DFT results

PBE0 gives Mg2CaH6 [P4/mmm, #123] (on the lattice of SrMg2H6) a lowest optical phonon at the zone centre (negative if imaginary) of 121.4 cm⁻¹.
PET-OMAD-S (machine-learned potential) predicts that AlPd2Mg [Fm-3m, #225] has a volume of 14.7 Å³ per atom.
SevenNet-0+D3(BJ) (machine-learned potential) predicts that TiAgKF6 [P312, #149] has a shear modulus (Hill average) of 7.27 GPa, a Young's modulus (Hill average) of 19.78 GPa, an elastic constant C11 of 47.40 GPa, an elastic constant C12 of 34.88 GPa, an elastic constant C13 of 16.59 GPa and an elastic constant C33 of 19.58 GPa.
PBEsol predicts that V3HfP2 [I4mm, #107] (+0.75% biaxial strain in the (110) plane) has a volume of 13.8 Å³ per atom.
r2SCAN gives BaFBr [Pnma, #62] a volume of 31.5 Å³ per atom. When BaFBr (P4/nmm) is measured, the volume is 25.20 Å³/atom (diffraction).
HSE06 gives Al2PSb [P-4m2, #115] (+1% biaxial strain in the (110) plane) a calculated smallest direct gap of 1.205 eV.
PET-OMat-S (machine-learned potential) predicts that AuRbO2 [Cmcm, #63] has a volume of 22.9 Å³ per atom. In experiments on it, the volume is 20.89 Å³/atom (diffraction).
HISS predicts that GaLuZnSe2STe [P1, #1] has a calculated smallest direct gap of 3.291 eV, a hole mass (harmonic mean over directions) of 0.516 m_e, a shear modulus (Hill average) of 11.04 GPa, a Young's modulus (Hill average) of 29.12 GPa, a Poisson's ratio (Hill average) of 0.318 and a longitudinal speed of sound in a polycrystal of 2.768 km/s.
PET-OMAD-S (machine-learned potential) predicts that AlInPAs [Pmm2, #25] has an elastic Debye temperature of 312.9 K.
HSE06 gives KBiS2 (potassium bismuth disulfide) [R3m, #160] (at 3 GPa) a calculated band gap of 2.08 eV. Experimentally, KBiS2 (R-3m) has an optical gap of 1.55 eV (at room temperature, by diffuse reflectance, on a powder).
PET-OMAD-S+D3(BJ) (machine-learned potential) gives MgSiO3 (magnesium metasilicate) [C2/m, #12] a volume of 9.8 Å³ per atom. Measurements on MgSiO3 (Pbca) find a volume of 10.43 Å³/atom (diffraction).
HSE06 predicts that Pb3SnRh2 [Pn-3m, #224] has a calculated band gap of 0.00 eV.
WC gives CoIrZrMg [F-43m, #216] a density of states within about 0.2 eV of the Fermi level of 0.346 states/eV per atom and a mean Fermi velocity of 3.374 10⁵ m/s.
r²SCAN+rVV10 predicts that FeNb5 [P4/mmm, #123] has a volume of 16.8 Å³ per atom.
PBEsol gives Pb2TiO6 [P-31m, #162] a calculated band gap of 0.93 eV.
Hartree-Fock+SOC predicts that Zn3CdMgO5 [R3m, #160] has a volume of 12.9 Å³ per atom.
LDA predicts that MoGeSi [I4mm, #107] has a bulk modulus of 206 GPa.
r²SCAN+rVV10 gives CoMo3 [Immm] (+1% uniaxial strain along [001], other dimensions held) a net moment of 0.54 μB per atom.
optPBE-vdW gives AuLaN [P4/nmm, #129] a density of states within about 0.2 eV of the Fermi level of 0.300 states/eV per atom, a shear modulus (Hill average) of 50.73 GPa, a Young's modulus (Hill average) of 131.4 GPa, an elastic constant C11 of 177.4 GPa, an elastic constant C12 of 80.84 GPa and an elastic constant C13 of 67.75 GPa.
PET-OMat-S (machine-learned potential) predicts that Y2SiSe [P4/mmm, #123] (remark: without LO-TO splitting) has a top optical phonon of 263 cm⁻¹.
PBEsol predicts that Cu4CdCaO6 [Pmm2, #25] (remark: doubtful) has a mean distance to the nearest neighbour of 1.925 Å.
RPA@r²SCAN predicts that Mn3V2 [I4/mmm, #139] has an energy of formation of -0.17 eV per atom.
r²SCAN-L gives InBi [P4/nmm] (+2.4% biaxial strain in the (001) plane) a mean in-plane stress, positive in tension of 1.085 GPa.
HSE06 predicts that TiCu2P2 [P-3m1, #164] has a calculated band gap of 0.00 eV.